DFT-PBEsol run on Co7Ga3 (C2/m), (110) surface, 7.6 Å film finished: average DOS within approximately ±0.2 eV of the Fermi level = 1.141 states/eV per atom, spin polarisation near the Fermi level = -61.85 %, highest spin moment of any atom = 1.808 μB
DFT-PBEsol run on iron difluoride (C2/m, #12) (remark: not the ground state) finished: volume = 12 Å³/atom; vs experiment: FeF2 (P42/mnm): volume 12.16 Å³/atom (diffraction)